Calculated properties

HSE06 predicts that Mg2Co2Ge (space group P4/mbm) (remark: doubtful) has an enthalpy of formation of 0.0 eV atom⁻¹.
r2SCAN+SOC gives HfTe4 (space group P4/mcc) an enthalpy of formation of -0.6 eV atom⁻¹.
r²SCAN gives a (11-20) slab of Cd3Hg2STe4 (space group R3m) (thickness t = 4.5 Å) a computed minimum vertical band gap of 2.040 eV.
rVV10 gives a sheet of SeSn2Te2 (space group R-3m) (1L) an energy of cleavage of 0.5 J/m².
v2-sregTM gives the (001) surface of Ga2AsSb (space group P21) (10.9 Å film) a work function Φ of 3.9 eV.
HSE06 predicts that a substitutional vanadium impurity at the W site (next to 8 W) in Ta4W5 (space group I4/mmm) (1 of 15 replaced) has an electronic density of states near the Fermi level (within about 0.4 eV) of 0.635 states/eV per atom.
HSE06@PBE predicts that a sheet of epsilon-indium(II) selenide (2-layer-thick film) has an electron affinity (EA) of 4.3 eV. As measured, InSe (layered, R3m) has an electron affinity of 4.45 eV (few layers).
HSE06@PBE predicts that strontium sulphite (space group P21/m) has a computed minimum vertical band gap of 5.976 eV.
r2SCAN+SOC predicts that a (110) slab of InNbTi2 (space group P4/mmm) (thickness t = 7.1 Å) has a work function Φ of 4.4 eV.
r²SCAN gives Co3Ni2Al5 (space group P4/mmm) an electronic density of states near the Fermi level (within about 0.2 eV) of 0.395 states/eV per atom.
MGGAC gives Ba2SmCu3O6 (space group P4/mmm) a net spin moment of 0.4 Bohr magnetons per atom.
AM05 predicts that CdHgZn6Te3Se5 (space group Cm) (remark: doubtful: it includes the strain energy of another functional's geometry) has an enthalpy of formation of -0.4 eV atom⁻¹.